{"compound": "SnSrTi2O6", "space_group": "P4mm", "method": "MACE-MPA-0 (machine-learned potential)", "remark": "doubtful: it relaxed to a cell whose proportions differ from the given one's by over 8%", "cell volume per atom [Å3/atom]": 13.6}
{"compound": "Au6CdZrSe6", "space_group": "R3", "system": "+1.5% biaxial strain in the (0001) plane", "method": "DFT-PBEsol", "cell volume per atom [Å3/atom]": 24.6}
{"compound": "Si₂CGe", "space_group": "P-4m2", "system": "-1% biaxial strain in the (001) plane", "method": "DFT-PBE", "cell volume per atom [Å3/atom]": 15.2}
{"compound": "CoSb₃ (cobalt antimonide)", "space_group": "Im-3", "method": "PET-MAD-S 1.6 (machine-learned potential)", "cell volume per atom [Å3/atom]": 23.2, "lab value": "volume 23.69 Å³/atom (diffraction)"}
{"compound": "PdNiSi₂ (palladium nickel silicide)", "space_group": "Pmn2₁", "system": "-2% biaxial strain in the (100) plane", "method": "PET-MAD-S 1.6 (machine-learned potential)", "cell volume per atom [Å3/atom]": 13.3}
{"compound": "intermetallic Cu₂CoPtAl₄", "space_group": "Cmmm", "method": "DFT-PBEsol", "cell volume per atom [Å3/atom]": 12.9}
{"compound": "Co₂GeS₂Se", "space_group": "P2₁", "system": "+2.4% biaxial strain in the (010) plane", "method": "DFT-PBEsol", "cell volume per atom [Å3/atom]": 14.6}
{"compound": "Sn₃GeO₄", "space_group": "P2₁", "system": "-3% biaxial strain in the (010) plane", "method": "rev-vdW-DF2", "cell volume per atom [Å3/atom]": 17.2}
{"compound": "Al₆SiGe", "space_group": "P-6m2", "system": "+1.5% uniaxial strain along [1-100]", "method": "DFT-PBE", "cell volume per atom [Å3/atom]": 16.8}
{"compound": "In₃GaSe₄ (indium gallium selenide)", "space_group": "P3m1", "system": "-0.5% uniaxial strain along [0001]", "method": "PET-OMAD-S+D3(BJ) (machine-learned potential)", "cell volume per atom [Å3/atom]": 26.2}
{"compound": "MgZnO₂ (magnesium zinc oxide)", "space_group": "P3m1", "system": "+2.4% uniaxial strain along [0001]", "method": "PET-OMAD-S+D3(BJ) (machine-learned potential)", "cell volume per atom [Å3/atom]": 11.7}
{"compound": "KAgSiF₆", "space_group": "F-43m", "method": "PET-MAD-S 1.6 (machine-learned potential)", "cell volume per atom [Å3/atom]": 15.4}